TiRuTe (F-43m, no. 216) by r²SCAN -> me* 0.65 m0
WMoS₂Se₂ (P-6m2, no. 187) by DFT-LDA (remark: doubtful) -> me* 0.53 m0
ZrNiGe₂Si₂ (C2, no. 5), fixed TiNiGe₂Si₂ cell by GGA-PBE -> computed bandgap energy 0.0 eV
Re2S3Te (Imm2) by PBE+D3(BJ) -> heat of formation -0.3 eV per atom
CuGaC₂O₆ (R-3, no. 148) by GGA-PBEsol (remark: doubtful) -> hole conductivity effective mass (directional harmonic mean) 4.654 m0
ordered W₀.₇₅Mo₀.₂₅ (P2/m, no. 10), under biaxial strain of -2.4% in the (100) plane by AM05 -> density of states within about 0.2 eV of the Fermi energy 0.485 states/eV per atom, mean carrier speed at the Fermi energy 7.456 10⁵ m/s
Li₂TaNbS₆ (R3, no. 146), under biaxial strain of -2% in the (0001) plane by GGA-PBE -> relative change in the (0001) interplanar spacing 1.500 %
MoSTe (R3m), at 1 GPa by PET-OMAD-S+D3(BJ) (machine-learned potential) (remark: without LO-TO splitting) -> top zone-centre optical mode 427 cm-1
InBi₂FeO₆ (R3, no. 146) by PET-OMat-S (machine-learned potential) -> volume 14 Å³ per atom
W₃Hf₂Si₁₀ (C2/m, no. 12), fixed W₃Mo₂Si₁₀ cell by GGA-PBEsol -> density of states within about 0.4 eV of the Fermi energy 0.258 states/eV per atom
TaVO₅ (P2/m, no. 10), P = 15 GPa by DFT-LDA -> computed bandgap energy 1.2 eV
KMgSb (P4/nmm, no. 129), under biaxial strain of -4.5% in the (001) plane by GW (G₀W₀@PBE) -> computed minimum direct energy gap 2.293 eV
BeZn₃Te₄ (Cm, no. 8), ordered, space group Cm, 46% unlike pairs by GGA-PBEsol (remark: doubtful: it includes the strain energy of another functional's geometry) -> energy measured from that of the Cm ordering with an unlike-pair fraction of 42% -2.595 meV atom⁻¹
ordered Ge₀.₂₅Si₀.₇₅ (R3m, no. 160), under biaxial strain of -3% in the (0001) plane by GFN1-xTB (tight binding) (remark: without LO-TO splitting) -> top zone-centre optical mode 484 cm-1 [observed: Ge0.25Si0.75 (diamond-type random alloy, Fd-3m): highest zone-centre phonon = 502 cm⁻¹ (film, 300 K, Raman scattering)]
RbBiO2 (R-3m) by PBE+D3(BJ) -> hole conductivity effective mass (directional harmonic mean) 1.812 m0, G_Hill 38.17 GPa, Young's modulus (Voigt–Reuss–Hill average) 96.92 GPa, elastic stiffness c11 133.3 GPa, elastic stiffness c12 44.94 GPa
Sr₂FeVO₆ (I4/m, no. 87) by PBE+U -> max. atomic spin moment ms 4.260 Bohr magnetons